Simulation summary

compound; space group; system; observed; theory; remark; result
AuAl2 (C1) system at a degree of Al richness of 0.75; -; -; -; PBE surface energies in the Wulff construction; -; share of the leading facets 55.7 %
CaInAlTe4; P4/nbm; -; -; HSE; -; calculated band gap 1.19 eV
Si: silicon with 1 B and 1 P added, and 4 Si removed, structure d7d55f; -; -; -; our DFT code (PBEsol); -; energy from the start -0.57 eV
Tb2HfN2S2; R3m; -; -; r²SCAN; -; "density 7.62 g/cm³; energy above competing phases 65 meV/atom"
rutile iron dioxide; -; -; -; r²SCAN; -; "shear modulus 70 GPa; Young's modulus 181 GPa"
Be4Al5B11O28; P1; -; -; r²SCAN; -; energy above competing phases 42 meV/atom
Hf5Sn2N4; P-3m1; -; -; r²SCAN; -; "density 11.68 g/cm³; cohesive energy 6.59 eV/atom; states at Fermi level 0.437 per eV per atom"
CaCu2S2; P-3m1; -; -; DD-r2SCANH with spin-orbit coupling; -; calculated band gap 2.59 eV
maldonite (Au2Bi); -; -; density = 15.7 g/cm³ (maldonite, calculated from X-ray cell); r2SCAN+rVV10; -; "density 15.77 g/cm³; energy above competing phases 14 meV/atom; cohesive energy 3.38 eV/atom; states at Fermi level 0.21 per eV per atom"
LaScPt; I4/mmm; -; -; r²SCAN; -; magnetic moment 0.00 μB/atom
ZrO2: monoclinic ZrO2 with 1 Nb added, and 1 O and 1 Zr removed, in charge state +1, structure 483c89; -; -; -; our DFT code (PBEsol); -; energy from the start -0.25 eV
MgPtAs; F-43m; -; -; r²SCAN; -; formation energy -0.67 eV/atom
Sm3Y2Pd2Sb; Pna2_1; -; -; r²SCAN; 4f moments left out; magnetic moment 0.00 μB/atom
BaPdZn; P4/nmm; -; -; r²SCAN; -; magnetic moment 0.00 μB/atom
Co2GaSn2; P-3m1; nonmagnetic calculation; -; r²SCAN; -; volume 15.9 Å³/atom
Tl2C2O4; P21/c; -; -; HSE; -; calculated least direct gap 4.00 eV
L12 ThRh3; -; -; formation enthalpy = -241 kJ/mol, or -0.625 eV/atom (high-temperature direct synthesis calorimetry); GGA-PBE; -; formation energy -0.70 eV/atom
(110) YbAu2 surface; I4/mmm; -; -; r2SCAN+rVV10; -; work function 3.51 eV
ZnTe, doped with 10^19.23 cm⁻³ P, grown at 1000 °C with anion share 0.23; -; -; -; our DFT code (r2SCAN); in holes, at the solubility limit; log10 of the doping limit per cm³ 20.42
GaSb, doped with 10^20.23 cm⁻³ Be, grown at 700 °C with anion share 0.7; -; -; -; our DFT code (r2SCAN); -; "log10 of the holes per cm³ 20.23; acceptor level 0.00997 eV; log10 of the compensating charge per cm³ 15.12; supersaturation -0.202 eV"
(110) Th3SnB surface; Pm-3m; -; -; r2SCAN+rVV10; -; surface energy 1.32 J/m2
AcSi2; P6/mmm; -; -; GGA-PBE; -; "density 6.62 g/cm³; energy above competing phases 29 meV/atom; cohesive energy 4.80 eV/atom; states at Fermi level 0.72 per eV per atom"
Nb5Ge3B; P6_3/mcm; -; -; r²SCAN; -; volume 15.4 Å³/atom
diamond (C) doped with boron to 10^18.4 cm⁻³ at a growth temperature of 1700 °C; -; -; -; VASP (PBEsol); -; "log10 of the holes per cm³ 17.09; supersaturation -1.54 eV"
Ta3BeB5; R32; -; -; r²SCAN; -; volume 9.3 Å³/atom
CsRbBa2F6; Cmcm; -; -; r²SCAN; -; volume 21.3 Å³/atom
Ca3NF3; Pm-3m; -; -; r2SCAN+rVV10; -; calculated band gap 2.50 eV
ThCl (thorium monochloride); R-3m; -; -; optB86b-vdW; -; volume 30.4 Å³/atom
MgF2; P-31m; -; -; TASK; -; calculated excess of the least direct gap over the band gap in TASK 0.00 eV
La3Pd4Zn4; Immm; -; -; r²SCAN; -; magnetic moment 0.00 μB/atom
TlICl; I4/mmm; -; -; HSE; -; calculated band gap 2.44 eV
Cs2ZnO2; I4/mmm; -; -; r2SCAN+rVV10; -; formation energy -1.45 eV/atom